* Zn3SeS2 (Cc): hybrid DFT (HSE06) calculated smallest valence-to-conduction band separation at the same k-point 2.90 eV, crystallographic density D_x 4.48 g/cc, energy relative to competing phases 6 meV per atom
* CaAl₂Ge₂O₈ (No. 147): DFT (r2SCAN) average volume per atom 13.7 Å3/atom
* Ca₂CrNbO₆ (No. 14): r²SCAN+U maximum local magnetic moment 2.39 Bohr magnetons, saturation magnetization 0.00 T, ferromagnetic stabilization energy relative to the lowest competing magnetic order -13 meV per magnetic atom
* ThPd (No. 62): r²SCAN, intrinsic part, bands filled at 300 K collinear spin Hall conductivity from r2SCAN with spins parallel to the spin current 411 ħ/e S/cm, σ_SH (r2SCAN) 489 ħ/e S/cm
* HgZn3Te4 (P-43m): r²SCAN+rVV10 K_0 50 GPa
* AuCu3-type YTl₃ (No. 221): DFT (r2SCAN) G-modulus 18 GPa, Young's modulus E 50 GPa
* Sb₂Te₂S (No. 62): r²SCAN+rVV10 crystallographic density D_x 5.88 g/cc, energy relative to competing phases 47 meV per atom, cohesive energy 2.86 eV/atom
* CaCu₂SiTe₃S (No. 8): r²SCAN with independent particles and HSE06's gap spread in the absorption edge across light polarizations 0.31 eV, high-frequency dielectric constant ε_∞ in the independent-particle approximation 7.85, theoretical maximum solar cell efficiency for a film 30 nm thick 5.03 %, α at λ = 589 nm 0.36 per μm
* SrNi₄O₈ (No. 166), temperature: 300, grain: 50: Boltzmann equation in PET-OMat, on a structure that the potential relaxed and DFT didn't phonon ⟨Γ/ω⟩ at 300 K (MLIP, BTE) 1.74 %, relative coherence contribution to the lattice thermal conductivity at 300 K (BTE, machine-learned potential) 7.84 %, fraction of the scattering of heat-carrying phonons arising from four-phonon (4ph) processes at 300 K in a Boltzmann transport calculation with a machine learning interatomic potential (MLIP) 1.7 %, cutoff MFP giving half of the total lattice thermal conductivity at 300 K by the BTE with a machine-learned force field 11.9 nm
* Sr₅As₂P₆ (No. 12): r²SCAN+rVV10 crystallographic density D_x 3.72 g/cc, energy relative to competing phases 67 meV per atom, cohesive energy 3.86 eV/atom
* Mg₂CdSe₃ (No. 36), temperature: 300: Boltzmann equation in r²SCAN κ_l,avg (300 K, phonon BTE, r2SCAN) 5.89 W/(m K), lowest directional κ_L at 300 K (r2SCAN) 5.24 W/(m K), κ_ph anisotropy (most conductive over least conductive direction) at T = 300 K in r2SCAN 1.28, mode-averaged phonon linewidth normalized by frequency at 300 K with the r2SCAN meta-GGA 1.0 %, wave-like tunneling fraction of the lattice thermal conductivity at 300 K from the Boltzmann transport equation with r2SCAN 1.58 %
* Magnéli phase V5O9 (P-1): hybrid DFT (HSE06) calculated smallest valence-to-conduction band separation at the same k-point 0.89 eV; vs lab value: band gap 0.2 eV
* Ag6(TeO6)(O2) (R-3), (10-11) surface: DFT (r2SCAN) WF 5.29 eV
* HfZrN(101̄2) surface (No. 156): DFT (r2SCAN) γ_surf 1.99 J/m2
* YCuIn2 (I4/mmm): r²SCAN+rVV10 magnetization M 0.00 Bohr magnetons per atom
* ZnAlAsSe (No. 31), bands: hse06, direction: fastest, kelvin: 300, field: 100, length: 50: ensemble Monte Carlo (on r²SCAN's valleys corrected by HSE06) μ_e along the field (Monte Carlo) 1100 cm²/Vs
* Hg₂Zn₂TeS₃ (No. 5), temperature: 300: Boltzmann equation in PBEsol average lattice thermal conductivity at 300 K from the Boltzmann transport equation (PBEsol) 1.16 W/(m K), lattice thermal conductivity along the least conductive direction at 300 K (BTE, PBEsol) 1.15 W/(m K), lattice thermal conductivity anisotropy κ_max/κ_min at 300 K (PBEsol, BTE) 1.02, average fractional linewidth Γ/ω at T = 300 K from the phonon BTE with PBEsol force constants 3.27 %, fraction of lattice thermal conductivity due to wave-like tunneling at 300 K from the Boltzmann transport equation with PBEsol 6.67 %
* hexagonal WSi2 (P6222): DFT-PBEsol average volume per atom 13.3 Å3/atom; vs lab value: WSi2 (I4/mmm): volume 13.48 Å³/atom (diffraction)
* orthorhombic GeSe: Boltzmann equation in r²SCAN+rVV10 wave-like tunneling fraction of the lattice thermal conductivity at 300 K from the Boltzmann transport equation with r2SCAN 3.00 %, κ_lat anisotropy (most conductive over least conductive direction) at T = 300 K in r2SCAN with a dispersion correction 6.39, smallest principal value of the lattice thermal conductivity tensor at 300 K from the Boltzmann transport equation with r²SCAN 1.40 W/(m K), mean relative phonon linewidth at 300 K (dispersion-corrected r2SCAN) 1.0 %, κ_l,avg (300 K, phonon BTE, r2SCAN) 4.67 W/(m K); vs lab value: thermal conductivity 2.5 W/(m K) (300 K)
* TiTc2Sb (Fm-3m): r²SCAN+rVV10 calculated band gap E_g 0.00 eV
* SrCa(O2)2 (C2/m): r²SCANh optical permittivity ε_opt 3.05, wavenumber of the lowest optical phonon at the Γ point -84 cm^-1, top of the phonon spectrum at Γ with the LO–TO correction applied 954 cm^-1
* zincblende ZnPo(2 1 1) surface: r²SCAN+rVV10 γ_surf 0.49 J/m2
* NaInSe₂ (No. 166): r²SCAN+rVV10 BTE-calculated LTC along the a axis at 300 K using r2SCAN 2.68 W/(m K), r2SCAN lattice thermal conductivity κ_L in the b direction at 300 K from the phonon Boltzmann equation 2.68 W/(m K), c-axis κ_lat at 300 K from first-principles Boltzmann transport (r²SCAN) 1.39 W/(m K), Λ_50 at 300 K (phonon BTE, r2SCAN) 7.1 nm, r2SCAN-BTE orientationally averaged lattice thermal conductivity at 300 K in the isotopically pure limit 2.27 W/(m K), four-phonon (4ph) share of scattering among the phonons responsible for heat transport at 300 K from the Peierls–Boltzmann equation in r2SCAN 12.0 %
* SnO (Cmcm): HSE06 with spin-orbit coupling calculated band gap E_g 1.75 eV; vs lab value: SnO (P4/nmm): band gap 0.7 eV
* Cu2CdSiSe4 (Pmn21): derived from AMSET without the carriers' screening of phonons (r²SCAN's bands fitted to HSE06's, with spin-orbit coupling), and from the phonons' Boltzmann equation (r²SCAN+rVV10) peak n-type ZT at 600 K with the lattice thermal conductivity scaled from 300 K 0.24
* RaPtS₂ (No. 63): r²SCAN+U G-modulus 15 GPa, Young's modulus E 41 GPa
* Rb2TeO3 (P-3): DFT (r2SCAN) G-modulus 11 GPa, Young's modulus E 29 GPa
* dolomite-type SrSn(BO₃)₂: hybrid DFT (HSE06) magnetization M 0.00 Bohr magnetons per atom
* MnFeGa₂ (No. 123): r²SCAN+rVV10 E_f -0.20 eV/atom
* Nb2SnC MAX phase (P63/mmc): DFT (r2SCAN) K_0 171 GPa; vs lab value: bulk modulus 180 GPa (MAX phase)
* TaW₄ (No. 87): DFT (r2SCAN) E_f -0.08 eV/atom
* ScZr₃ (No. 221): DFT-PBEsol K_0 86 GPa